First-principles data

Calculations on Rb₃CrF₆ (I4/mmm) with RPBE yield a magnetic moment of 0.30 μB per atom.

Calculations on YAl2N3 (P-3m1) (on the lattice of YSc2N3) with DFT-PBE yield a calculated band gap Eg of 1.09 eV.

With DFT-r2SCAN, we obtain for Na₂H₃CO₄F (P2₁/m) (+2% (010) biaxial strain, out-of-plane dimension fixed) an energy difference ΔE with respect to the unstrained lattice of 2.201 meV/atom and an average of the two in-plane principal stresses (tension taken as positive) of 2.280 GPa.

Calculations on HfTa₂C₂Si (P3m1) with DFT-PBE yield a density of states within about 0.2 eV of the Fermi energy of 0.411 states/eV per atom.

Calculations on In3AlN4 (R-3m) with B3LYP+D3(BJ)-ATM yield a calculated minimum direct energy gap of 2.317 eV.

Calculations on ZnO (R3̄m) (in the unit cell of NiO) with rSCAN yield a calculated band gap Eg of 2.11 eV. In the lab, unstrained ZnO (phase not stated) shows a band gap of 3.35 eV (bulk, listed as optical band gap).

With DFT-PBEsol, we obtain for Ti₃Si (P4₂/n) a heat of formation of -0.54 eV atom⁻¹.

With DFT-PBE, we obtain for Cs2PtCl6 (Fm-3m) (+1.5% uniaxial strain along [001]) a cell volume per atom of 33.2 A^3/atom. Experimentally, unstrained Cs2PtCl6 (Fm-3m) has a volume of 29.41 Å³/atom (diffraction).

With DFT-PBE, we obtain for MnFeCo₂ (P2/m) (uniaxial strain ε = +2% along [100]) (remark: doubtful) a density of states within about 0.2 eV of the Fermi energy of 0.974 states/eV per atom.

Calculations on rock-salt LaN (Fm3̄m) (uniaxial strain ε = -2.4% along [001]) with DFT-PBEsol yield an energy difference ΔE with respect to the unstrained lattice of 5.993 meV/atom and a σ_uniaxial (tensile > 0) of -4.767 GPa.

With DFT-PBE, we obtain for Y₃AlO₆ (R3) a conduction-band effective mass of 0.57 mₑ.

With DFT (LDA), we obtain for CuH2AsO4 (Pna21) (-1.5% uniaxial strain along [010]) a calculated band gap Eg of 0.21 eV.

Calculations on AgScTe2 (P-4m2) (at 1 GPa) with DFT-PBE yield a calculated minimum direct energy gap of 1.667 eV.

With HSE03, we obtain for HfZrGe2O8 (C222) a calculated band gap Eg of 4.52 eV.

Calculations on CuInSn (Amm2) with DFT-PBEsol yield a density of states within about 0.2 eV of the Fermi energy of 0.340 states/eV per atom and an average band velocity magnitude at EF of 11.01 10⁵ m/s.

With DFT-PBEsol, we obtain for GeZrN2 (P4/mmm) a cell volume per atom of 11.8 A^3/atom.

With DFT-PBEsol, we obtain for LaYSc2O6 (P3m1) (remark: doubtful: it includes the strain energy of another functional's geometry) a heat of formation of -3.49 eV atom⁻¹.

Calculations on zinc-blende YN with PET-MAD-S 1.6 (machine-learned potential) yield a compression modulus of 113 GPa.

Calculations on WCr₃O₁₂ (Pm) with DFT-HSE06 yield a calculated band gap Eg of 2.30 eV.

Calculations on TiIrCoAl (Pmmm) with DFT-PBE yield a magnetic moment of 0.22 μB per atom.

Calculations on FeNiB2 (Amm2) (+1.5% shear strain between [001] and [010]) with DFT-r2SCAN yield a magnetic moment of 0.35 μB per atom.

Calculations on GeSi₄C₄Sn (Imm2) (biaxially strained by -1.5% in the (001) plane) with DFT-PBEsol yield a cell length a of 3.222 Å, a b of 3.224 Å, a cell parameter along the c axis of 24.62 Å, a mass density of 4.566 g/cm3, an average nearest-neighbor distance of 1.967 Å and a distance from tin to the closest atom in its first coordination shell of 2.127 Å.

With MACE-MPA-0 (machine-learned potential), we obtain for HfCo₆Ge₃Si₃ (P6̄m2) (uniaxial strain ε = +1.5% along [112̄0]) a cell volume per atom of 12.7 A^3/atom.

Calculations on ordered Sn₀.₂₅Ge₀.₆₂₅Si₀.₁₂₅ (R3m) with DFT-r2SCAN yield a cell length a of 4.162 Å, a cell parameter along the c axis of 40.73 Å, a mass density of 5.127 g/cm3 and an average nearest-neighbor distance of 2.501 Å.

With rVV10, we obtain for CdI2-type MgI₂ a lowest q = 0 optical phonon frequency ν_opt (minus sign if imaginary) of 62.98 cm^-1.

Calculations on ZrAl (P4/mmm) (uniaxial strain ε = -0.8% along [001]) with DFT-r2SCAN yield a cell volume per atom of 19.2 A^3/atom.

Calculations on CdMn₂ZnS₄ (Pm) with DFT-PBEsol (remark: not the ground state; doubtful: it includes the strain energy of another functional's geometry) yield a heat of formation of -0.53 eV atom⁻¹.

With BLYP, we obtain for B2 TiPt (Pm-3m) (remark: without LO-TO splitting) a highest-frequency Γ mode without LO–TO splitting of 99 cm^-1.

Calculations on HfTiIr₂Si₄ (Pm) (biaxially strained by -1% in the (001) plane) with DFT-PBEsol yield a longest center-to-vertex distance in the Si coordination polyhedron of 2.783 Å and an out-of-plane strain ε⊥ for the (001) orientation of 1.205 %.

Calculations on Zr₃N₄ (I4̄3d) with PET-OMAD-S (machine-learned potential) yield a cell volume per atom of 14.9 A^3/atom.

With DFT-PBEsol, we obtain for TiWO₅ (I4mm) (remark: doubtful) a conduction-band effective mass of 0.37 mₑ.

With PET-OMat-S (machine-learned potential), we obtain for Na₂MnCoAs₂ (P4̄m2) a compression modulus of 41 GPa.